First-principles data

Calculations on rhombohedral TaNb2C3 [R32] with PBEsol yield a volume of 11.3 Å³/atom.

Calculations on orthorhombic TiMnO4 [Cmmm] with SevenNet-l3i5 (machine-learned potential) yield a volume of 10.3 Å³/atom.

Calculations on BVCSi [R3m] (on the lattice of BVCGe) with r²SCAN+rVV10 yield a mean Fermi velocity of 2.243 10⁵ m/s.

Experiment gives AuNiSn2 (P-3m1) a = 4.124, c = 5.292 Å (single crystal, X-ray diffraction). With PBE, we obtain for trigonal AuNiSn2 [P-3m1] a density of 10.14 g/cm³, a mean distance to the nearest neighbour of 2.664 Å, a lattice constant a of 4.163 Å, a lattice constant c of 5.379 Å and a mean distance from the Au site to its 8 nearest neighbours of 2.821 Å.

As measured, unstrained SiC (3C, F-43m) has a smallest direct gap of 6.0 eV (298 K). With LAK, we obtain for 4H-SiC [P6_3mc] (+2% [11-20] uniaxial strain, lateral dimensions fixed) a calculated smallest direct gap of 4.234 eV.

With r2SCAN, we obtain for CuAu-type In0.5Ga0.5As a volume of 25.5 Å³/atom.

As measured, unstrained AlN (P63mc) has a band gap of 6.02 eV. Calculations on AlN (+3% [11-20] uniaxial strain, lateral dimensions fixed) with GW (G0W0@PBE) yield a calculated band gap of 5.42 eV.

Calculations on CsCl-type LiPd [Pm-3m] with PBEsol yield an energy of formation of -0.36 eV/atom.

With PBEsol, we obtain for Cu3In2AlO6 [C2/m] (+4.5% biaxial strain in the (010) plane, other dimensions held) (remark: doubtful: the gap is so narrow that the bands may be inverted) a hole mass (harmonic mean over directions) of 1.456 m_e.

With PBE+D2, we obtain for a sheet of GeSb2S4 (remark: doubtful) an ionization energy of 6.01 eV.

With PBE, we obtain for HgZnSSe [R3m] a lattice constant a of 4.106 Å, a lattice constant c of 20.63 Å, a density of 6.235 g/cm³, a mean distance to the nearest neighbour of 2.486 Å, a shortest distance from Zn to its first shell of neighbours of 2.460 Å and a longest distance from Zn to its first shell of neighbours of 2.467 Å.

Calculations on rhombohedral ordered In0.2Ga0.8Sb [R3m] with LDA (remark: doubtful: it includes the strain energy of another functional's geometry) yield an energy of formation of -0.10 eV/atom.

With PET-MAD-S 1.6+D3(BJ) (machine-learned potential), we obtain for monoclinic SeS2 [C2] (remark: doubtful: it relaxed to a cell whose proportions differ from the given one's by over 8%) a volume of 26.1 Å³/atom.

With optB88-vdW, we obtain for trigonal SnSi2Ge3 [P3m1] (+0.5% biaxial strain parallel to (0001)) a calculated band gap of 0.00 eV.

Calculations on InGaTe3 [Cm] with LDA yield a volume of 29.6 Å³/atom.

Calculations on rhombohedral Zn2AsBr [R3m] with LDA yield a volume of 23.8 Å³/atom.

With PBE, we obtain for orthorhombic Sn3Pb3Si2 [Pmm2] (P = 1 GPa) a density of states within about 0.2 eV of the Fermi level of 0.174 states/eV per atom.

When Zn3P2O8 (C2/c) is measured, the volume is 12.80 Å³/atom (diffraction). Calculations on gamma-Zn3P2O8 with PET-OMat-S (machine-learned potential) yield a volume of 12.9 Å³/atom.

With MACE-MPA-0 (machine-learned potential), we obtain for tetragonal MnMg2S3 [I-4m2] an elastic Debye temperature of 296.7 K.

Calculations on TaWC [P3m1] with PBE yield a resistivity times mean free path, ρλ (in the basal plane) of 11.78 10⁻¹⁶ Ω m² and a resistivity times mean free path, ρλ (along c) of 9.972 10⁻¹⁶ Ω m².

Experimentally, CaF2 (Fm-3m) has a volume of 13.59 Å³/atom (298 K, diffraction). Calculations on CaF2 [Pmc21] with PBE+D3(BJ) yield a volume of 14.1 Å³/atom.

With PBE, we obtain for tetragonal Li6O2ClBr [P4/mmm] a lattice constant a of 3.936 Å, a lattice constant c of 7.876 Å, a density of 2.572 g/cm³ and a mean distance to the nearest neighbour of 2.120 Å.

Measurements on ZnO (P63mc) find an electron mass of 0.27 m_e (mean value). Calculations on body-centered tetragonal ZnO with RPBE yield a mean electron mass of 0.19 m_e.

Calculations on GaN (+3% biaxial strain parallel to (11-20)) with MACE-MPA-0+D3(BJ) (machine-learned potential) yield a lowest optical phonon at the zone centre (negative if imaginary) of 133.9 cm⁻¹.

With PBE, we obtain for trigonal YAuOTe [P3m1] a density of states within about 0.2 eV of the Fermi level of 0.305 states/eV per atom and a mean Fermi velocity of 2.962 10⁵ m/s.

Calculations on monoclinic Ti2ZrMoSi4 [Pm] (-3% [001] uniaxial strain, lateral dimensions fixed) with PBE yield a mean distance to the nearest neighbour of 2.490 Å, a shortest distance from Zr to its first shell of neighbours of 2.608 Å and a longest distance from Zr to its first shell of neighbours of 2.804 Å.

Calculations on Ca2PI [R-3m] (+1.2% uniaxial strain along [11-20]) with HSE06@PBE yield a calculated smallest direct gap of 2.909 eV.

Calculations on Sr3TiRu2O9 [Cmmm] with SevenNet-0 (machine-learned potential) yield a lowest optical phonon at the zone centre (negative if imaginary) of -55.38 cm⁻¹.

With PBE, we obtain for Pb2TiSnO6 [Pmm2] an energy of formation of -1.85 eV/atom.

With PET-OMAD-S (machine-learned potential), we obtain for Pb5STe4 [I4/mmm] (+1.5% uniaxial strain along [100]) an energy relative to the unstrained cell of 0.729 meV/atom and a uniaxial stress, positive in tension of 0.494 GPa.

Calculations on cubic LiLu4InS8 [F-43m] with optB88-vdW yield a hole mass (harmonic mean over directions) of 0.485 m_e.

With rigid-ion Morse (force field), we obtain for tetragonal Ca2TiSiO6 [P4/mmm] (-2.25% [001] uniaxial strain, lateral dimensions fixed) an energy relative to the unstrained cell of 5.208 meV/atom and a uniaxial stress, positive in tension of -7.332 GPa.